First-principles data

With r2SCAN meta-GGA, we obtain for substitutional rhodium on the platinum site (4-fold site) in Pt3CoLa2Ge4 (space group C222, #21) (1 out of 9) a density of states within about 0.4 eV of the Fermi level of 0.487 states/eV per atom, a spin polarisation near the Fermi level of -0.86 %, a net spin moment of the cell of 3.88 μB and a largest spin moment on one atom of 1.445 μB.

Calculations on substitutional arsenic on the oxygen site (next to 2 Sc and 1 Ta) in wolframite-type TaScO4 (1 out of 16) with r2SCAN meta-GGA yield a substitution energy of 8.42 eV.

Calculations on Bi substituting for Sb in CeSb (space group Fm-3m) (1 in 16) with DFT (PBEsol) yield a lattice constant a of 6.272 Å, a mean distance from the doped site to its 6 nearest neighbours of 3.166 Å and a change in volume per atom of 0.380 %.

Calculations on substitutional gold on the rhodium site (site 2 of 3) in Rh4MgSr2As3 (space group C222, #21) (1 out of 12) with TM (remark: doubtful: it includes the strain energy of another functional's geometry) yield a substitution energy of 1.28 eV.

Calculations on an ultrathin sheet of 2H-WTe2 (2-layer slab) with HSE06 hybrid DFT yield a theoretical band gap of 1.41 eV. In the lab, WTe2 (1T' monolayer, Pmn21) shows a band gap of 0.06 eV (monolayer, film, ARPES).

With HSE06 hybrid DFT, we obtain for substitutional silicon on the gallium site (4-fold site) in Ga2In4N5As (space group P1, #1) (1 out of 4) a substitution energy of 0.00 eV.

Calculations on β-RbCO2 with TASK yield a theoretical widest gap near the Fermi level of 4.002 eV and a theoretical gap between filled and empty levels of 4.002 eV.

Calculations on ordered KLi2Sb0.5As0.5 (space group Pmm2, #25) with DFT-LDA yield a formation energy of -0.65 eV/atom.

With DFT (PBEsol), we obtain for a neutral nitrogen vacancy (site 8 of 8) in ordered Sc0.5In0.125Ga0.375N (space group P3m1, #156) (48-atom supercell) (remark: doubtful: the moment doesn't fit the electron count, so bands are partly filled on this k-mesh) a net spin moment of the cell of 0.875 μB and a largest spin moment on one atom of 0.068 μB.

With r2SCAN meta-GGA, we obtain for the (11-20) surface plane of NiB4 (space group R-3m, #166) (thickness t = 5.8 Å) a surface energy of 2.31 J/m2.

With BEEF-vdW, we obtain for Hf substituting for Zr in ZrIr3B4 (space group P63/m) (25% Hf) a density of states within about 0.4 eV of the Fermi level of 0.273 states/eV per atom.

Calculations on a neutral silicon-on-germanium antisite defect in TaTi3Ge2Si6 (space group C222, #21) (24 atoms per supercell, pure elements as reference) with r2SCAN meta-GGA yield a formation energy of -0.29 eV.

With vdW-DF-cx, we obtain for a neutral hydrogen interstitial defect in IrLa6P2Se3 (space group P-1, #2) (36-atom supercell) a density of states within about 0.4 eV of the Fermi level of 0.496 states/eV per atom.

Calculations on the (110) surface of Hf3MnN (space group Cmcm) (9.3 Å film) with DFT (PBEsol) yield a net magnetic moment of 0.15 μB/atom.

With DFT (PBEsol), we obtain for Sn2In3Au3 (space group Pmm2, #25) a volume of 22.3 Å³/atom.

Calculations on substitutional vanadium on the tin site in SnHgCu2Te4 (space group I-42m, #121) (1 out of 4) with DFT-LDA (remark: doubtful) yield a net spin moment of the cell of 0.000 μB and a largest spin moment on one atom of 0.000 μB.

Calculations on an ultrathin sheet of BSe (space group P-3m1, #164) (2-layer slab) with HSE06+D3 (remark: doubtful: the cell may not be fully relaxed) yield an ionization energy of 5.78 eV.

With HSE06 hybrid DFT, we obtain for the (11-20) surface of IrCo2Ni (space group P-6m2) (6.5 Å film) a net magnetic moment of 1.47 μB/atom.

With DFT (PBEsol), we obtain for the (100) surface plane of FeMn3 (space group I4/mmm, #139) (thickness t = 5.2 Å) (remark: doubtful) a density of states within about 0.2 eV of the Fermi level of 1.323 states/eV per atom, a spin polarisation near the Fermi level of 0.64 % and a largest spin moment on one atom of 2.769 μB.

Calculations on NiZnGeO4 (space group Cmcm) with HSE06 hybrid DFT (remark: not the ground state) yield a theoretical widest gap near the Fermi level of 3.499 eV, a theoretical gap between filled and empty levels of 3.499 eV and a largest spin moment on one atom of 1.767 μB.

With MACE-MPA-0 (machine-learned potential), we obtain for a neutral cesium-on-potassium antisite defect in InKCs2Br4 (space group P2/m, #10) (32 atoms per supercell, pure elements as reference) a formation energy of -0.04 eV.

With DFT-LDA, we obtain for the (110) surface plane of Ag5Zr (space group P4/mmm, #123) (thickness t = 4.1 Å) (remark: doubtful: it includes the strain energy of another functional's geometry) a surface energy of 1.63 J/m2.

Calculations on Zr2MgTi5Ru4 (space group I4/mmm) (middle pair) with HSE06 hybrid DFT (remark: doubtful: it includes the strain energy of another functional's geometry) yield an interaction energy of the pair (negative for attraction) of 0.036 eV.

Calculations on a neutral oxygen interstitial defect in TiSi (space group Cmcm, #63) (24-site supercell, μ_Ti at the Ti-rich limit) with BEEF-vdW (remark: doubtful: it includes the strain energy of another functional's geometry) yield a formation energy of -1.22 eV.